Calculated properties

In the lab, AlCaSiN3 (orthorhombic, Cmc21) shows a band gap of 4.91 eV. Within an optimally tuned hybrid, AlCaSiN3 in Cc (at the r²SCAN equilibrium geometry) is found to have a theoretical minimum direct energy gap of 5.43 eV.
As measured, Ag5IO6 (R-3c) has a band gap of 1.4 eV (optical). Within G₀W₀@r2SCAN, Ag5IO6 in R-3c (on the r2SCAN structure) is found to have a theoretical minimum direct energy gap of 1.15 eV.
As measured, RbSc(SeO3)2 (P63mc) has an optical gap of 4.9 eV (298 K, UV-vis diffuse reflectance). Within G₀W₀@r2SCAN, RbSc(SeO3)2 in P63mc (on the r2SCAN structure) is found to have a theoretical minimum direct energy gap of 7.38 eV.
NbAlCa2O6 in P21/c was studied in r2SCAN0, where its theoretical minimum direct energy gap equals 6.37 eV.
RbAuCl4 in C2/c was studied in HSEsol, where its theoretical minimum direct energy gap equals 3.38 eV.
Within MS2, CdI2-type TiCl2 is found to have a theoretical minimum direct energy gap of 1.46 eV.
As measured, In2CdS4 (Fd-3m) has a smallest direct gap of 2.5 eV (300 K, reflectivity). In2CdS4 in Fd-3m was studied in r2SCANh, where its theoretical minimum direct energy gap equals 2.52 eV.
Within QSGW, Pb2NbO8Se2Cl in P21 (at the r²SCAN equilibrium geometry) is found to have a theoretical minimum direct energy gap of 5.21 eV.